{"compound": "orthorhombic Re2O7", "space_group": "No. 19", "method": "PBE+D3", "remark": "D3 may have made this false", "volume [Å³/atom]": 15, "experimental value": "volume 14.38 Å³/atom (diffraction)"}
{"compound": "AlB2-type MnB2", "method": "optB88-vdW", "volume [Å³/atom]": 8, "experimental value": "volume 7.92 Å³/atom (diffraction)"}
{"compound": "tetragonal KHF2", "method": "DFT-PBEsol", "volume [Å³/atom]": 13, "experimental value": "volume 13.68 Å³/atom (diffraction)"}
{"compound": "trigonal Mn2ZnAs2", "space_group": "No. 164", "method": "LAK", "formation energy [eV/atom]": -0.3}
{"compound": "orthorhombic NaNO2", "space_group": "No. 44", "method": "r²SCAN+D4", "computed band gap [eV]": 2.9, "experimental value": "optical gap 3.14 eV (293.15 K, optical absorption edge)"}
{"compound": "tetragonal Fe2As", "space_group": "No. 129", "method": "DFT-r2SCAN", "longitudinal speed of sound [km/s]": 4.53, "transverse speed of sound [km/s]": 2.13, "Debye temperature [K]": 294, "experimental value": "Debye temperature 296 K (polycrystal, calorimetric, low-temperature specific heat)"}
{"compound": "hexagonal TaMn2", "space_group": "No. 194", "method": "DFT-PBE", "spin moment of Ta [μB]": 0.03, "spin moment of Mn [μB]": 0.99}
{"compound": "gamma-CuBr", "space_group": "No. 216", "method": "PET-MAD, Reuss's bound at 300 K, on a structure that the potential relaxed and DFT didn't", "bulk modulus [GPa]": 50, "experimental value": "bulk modulus 36.6 GPa (powder, high-pressure neutron diffraction)"}
{"compound": "pyrite-type NiS2", "space_group": "Pa-3", "method": "r²SCAN+D3", "spin moment of Ni [μB]": 1.27, "experimental value": "ordered moment 1.17 μB (for Ni, 4.2 K, neutron powder diffraction)"}
{"compound": "FeGe2", "space_group": "I4/mcm", "method": "B3LYP", "formation energy [eV/atom]": 0.3}
{"compound": "orthorhombic LaFeO3", "method": "B3LYP", "volume [Å³/atom]": 13, "experimental value": "volume 12.10 Å³/atom (50 K, diffraction)"}
{"compound": "orthorhombic NaFeO2", "space_group": "No. 33", "method": "LAK", "lattice constant a [Å]": 5.712, "lattice constant b [Å]": 7.040, "lattice constant c [Å]": 5.400, "experimental value": "a = 5.672, b = 7.136, c = 5.377 Å (diffraction, on the paper's own axes)"}
{"compound": "CsCl-type TiFe", "method": "optB88-vdW", "volume [Å³/atom]": 13, "experimental value": "volume 13.18 Å³/atom (diffraction)"}
{"compound": "YAu3", "space_group": "Pmmn", "method": "r²SCAN+D3", "formation energy [eV/atom]": -0.8}
{"compound": "olivine-type Mg2GeSe4", "system": "r2SCAN-optimized structure", "method": "DFT-HSE06", "computed least direct gap [eV]": 2.57, "experimental value": "band gap 2.02 eV (orthorhombic, single crystal)"}
{"compound": "orthorhombic LiClO4", "space_group": "No. 62", "method": "DFT-PBEsol", "lattice constant b [Å]": 6.859, "lattice constant c [Å]": 4.864, "experimental value": "a = 8.645, b = 6.851, c = 4.825 Å (173 K, diffraction, on the paper's own axes)"}
{"compound": "rocksalt HoN", "system": "r2SCAN-optimized structure", "method": "r²SCAN0", "remark": "4f levels left out", "computed band gap [eV]": 1.8, "experimental value": "HoN (Fm-3m): smallest direct gap 1.48 eV (film, optical spectroscopy)"}
{"compound": "cubic MnPd", "space_group": "No. 221", "method": "optB86b-vdW", "formation energy [eV/atom]": -0.3}
{"compound": "Cs2W3O9(TeO3)", "space_group": "P63", "method": "DFT (LDA)", "volume [Å³/atom]": 15, "experimental value": "volume 16.03 Å³/atom (296 K, diffraction)"}
{"compound": "rocksalt EuTe", "method": "DFT-PBE", "lattice constant a [Å]": 6.522, "experimental value": "a = 6.6 Å (NaCl type, 298 K)"}
{"compound": "orthorhombic PtGe", "method": "r²SCANh", "volume [Å³/atom]": 16, "experimental value": "volume 16.08 Å³/atom (diffraction)"}
{"compound": "kesterite Cu2ZnGeS4", "space_group": "No. 82", "method": "MS2", "lattice constant a [Å]": 5.301, "lattice constant c [Å]": 10.520, "experimental value": "a = 5.342, c = 10.51 Å (X-ray diffraction)"}
{"compound": "Ba3Er2P4S16", "space_group": "Pbcn", "method": "revTPSS", "formation energy [eV/atom]": -1.2}
{"compound": "orthorhombic Bi2I4O13", "space_group": "No. 19", "system": "r2SCAN-optimized structure", "method": "G0W0 from HSE06", "computed band gap [eV]": 5.4}